Compound	Space group	measured	Functional	Remark	V/N [Å³/atom]
BaIrIn2	Cmcm	volume 25.71 Å³/atom (diffraction)	GGA-PBEsol	-	25.0
MoTa2Ti	Immm, No. 71	-	EAM (force field)	-	17.2
MgCu2SnSe4	Pmn21	-	GGA-PBEsol	-	23.6
epsilon-FeSi-type nickel monosilicide	-	NiSi (Pnma): volume 12.10 Å³/atom (diffraction)	PET-OMat-S (machine-learned potential)	-	11.4
SnAg5Se6	C2/m, No. 12	-	r²SCAN	-	21.7
K2OsRuO6	R-3m	-	r²SCAN	doubtful	11.9
TiZrHf2Ge4O16	Pmm2, No. 25	-	SevenNet-0 (machine-learned potential)	-	11.1
SrBa5O6	C2/m, No. 12	-	SevenNet-0 (machine-learned potential)	-	21.3
LiBaInCl6	P312	-	r²SCAN	-	28.1
TiZrLaBaN5	I4/mmm, No. 139	-	GGA-PBEsol	-	14.9
GaInAg2S4	C2/m, No. 12	-	r²SCAN	-	22.2
Fe2MnGe	F-43m, No. 216	-	r²SCAN	doubtful	12.6
Al6Pd4NbHf5	Amm2, No. 38	-	HSE12s	-	18.0
In8AuPd6	R-3, No. 148	-	r²SCAN	-	19.8
Ni3Cu2Al	C2/m	-	SevenNet-l3i5 (machine-learned potential)	doubtful	11.3
Co8Ti3Sc	R3m, No. 160	-	r²SCAN	doubtful: a missing or small moment may come from starting with too little spin, or none	12.1
TiAl8	I4/mmm	-	GGA-PBEsol	-	16.1
VTi	P4/nmm, No. 129	-	TM	-	15.2
chalcopyrite ZnGeSb2	I-42d	-	mBEEF	-	28.5
CsCl-type AlPt	-	-	GGA-PBEsol	-	14.3
TiCuTlSe3	P21/m, No. 11	-	r²SCAN	-	23.2
CoAl3	P42/mnm	-	PET-OMat-S (machine-learned potential)	-	15.4
BiKSe2	R3m, No. 160	BiKSe2 (R-3m): volume 30.22 Å³/atom (298 K, diffraction)	GGA-PBEsol	-	29.9
Al2GaSc3P6	C222, No. 21	-	HSE06	-	20.4